DFT results

Q: What does DFT (r2SCAN) give for LaThSc2Ge2 (P4/mmm)?
A: The mean atomic volume is 25.3 A^3/atom.

Task: estimate the r2SCAN+U+rVV10 result for Cu5TaO6 (C2/m).
Answer: mean atomic volume 11.8 A^3/atom

Task: estimate the hybrid DFT (HSE06) result for K2Mg2AsP (Pmma).
Answer: mean atomic volume 26.0 A^3/atom

Task: estimate the DFT (PBEsol) result for Cu2MnAl Heusler alloy.
Answer: mean atomic volume 12.5 A^3/atom
Experiment gives it a volume of 13.17 Å³/atom (diffraction).

Task: estimate the DFT (r2SCAN) result for Ta5FeRu6 (Immm).
Answer: mean atomic volume 15.4 A^3/atom

Q: What does DFT (r2SCAN) give for HfZrAl19B42 (Pm)?
A: The mean atomic volume is 8.7 A^3/atom.

Task: estimate the r2SCAN+U+rVV10 result for copper nitrate (P-1).
Answer: mean atomic volume 12.7 A^3/atom
As measured, Cu(NO3)2 (Pmn21) has a volume of 12.92 Å³/atom (diffraction).

Q: What does DFT (r2SCAN) give for Mn31ReN32 (Pm-3m)?
A: The mean atomic volume is 9.2 A^3/atom.

Q: What does r2SCAN+rVV10 give for Na5Bi6Te12 (P2/m)?
A: The mean atomic volume is 32.8 A^3/atom.

Q: What does DFT (r2SCAN) give for Hf3ZrAsN4Te (P-3m1)?
A: The mean atomic volume is 15.8 A^3/atom.

Task: estimate the r2SCAN-L result for CoSn-type PtTl.
Answer: mean atomic volume 22.6 A^3/atom

Q: What does r2SCAN+rVV10 give for Zr2As (Pnnm) (no spin)?
A: The mean atomic volume is 20.3 A^3/atom.

Q: What does r2SCAN+rVV10 give for K29Li3Si32 (R-3)?
A: The mean atomic volume is 30.5 A^3/atom.

Task: estimate the DFT (r2SCAN) result for Fe4Sb5Te3 (P1).
Answer: mean atomic volume 21.3 A^3/atom

Task: estimate the r2SCAN+rVV10 result for Hg2PdAu2F18 (P-3).
Answer: mean atomic volume 13.8 A^3/atom

Task: estimate the DFT (r2SCAN) result for Mg5RhPd5Pb (I-4m2).
Answer: mean atomic volume 16.1 A^3/atom